Calculated properties

When stannite Cu2CdSnSe4 (I-42m) is calculated with BEEF-vdW, the mean atomic volume is 26 Å³/atom. Experimentally, it has a volume of 24.26 Å³/atom (diffraction).
We ran PBEsol on orthorhombic Ag1 Ge1 Pd2 Si2 Y3 (Amm2) (+2% uniaxial strain along [100]) and found that its mean atomic volume is 19 Å³/atom.
When Ti4AlN3 MAX phase (+3% biaxial strain in the (10-10) plane) is calculated with PBEsol, the mean atomic volume is 12 Å³/atom. Experimentally, unstrained Ti4AlN3 (P63/mmc) has a volume of 11.33 Å³/atom (diffraction).
When monoclinic Hg1 Pb5 S6 (C2/m) (+0.8% biaxial strain in the (001) plane) is calculated with HSE06, the mean atomic volume is 26 Å³/atom.
When CaNiF6 (R-3) is calculated with r²SCAN, the mean atomic volume is 13 Å³/atom.
When Be2Zn5S7 (R3m) is calculated with r2SCAN+rVV10, the mean atomic volume is 18 Å³/atom.
When tetragonal Al4 Y1 Zr2 (I4/mmm) is calculated with r²SCAN, the mean atomic volume is 21 Å³/atom.
When monoclinic C8H7SbO2 (P21) is calculated with rVV10, the mean atomic volume is 12 Å³/atom.
When trigonal Al2 Mn6 O1 (P-3m1) is calculated with PBEsol, the mean atomic volume is 11 Å³/atom.
We ran MACE-MPA-0 (machine-learned potential) on CrRu2Rh6 (C2/m) and found that its mean atomic volume is 14 Å³/atom.
We ran PBEsol on cubic Al2 U1 (Fd-3m) (+2% uniaxial strain along [001]) and found that its mean atomic volume is 19 Å³/atom.
When trigonal La1 O6 Pt1 Sb1 (P312) is calculated with SevenNet-0 (machine-learned potential), the mean atomic volume is 14 Å³/atom.
When trigonal Hg2 Rb1 Sb2 Tl1 (P-3m1) is calculated with r2SCANh, the mean atomic volume is 35 Å³/atom.
When cubic N4 Sc3 Zr1 (Pm-3m) is calculated with PBEsol, the mean atomic volume is 11 Å³/atom.
When cubic Bi4 La3 Pt3 (I-43d) (+1% biaxial strain in the (001) plane) is calculated with PBEsol, the mean atomic volume is 26 Å³/atom.
When half-Heusler YNiSb is calculated with r²SCAN, the mean atomic volume is 21 Å³/atom. Experiment gives it a volume of 20.96 Å³/atom (diffraction).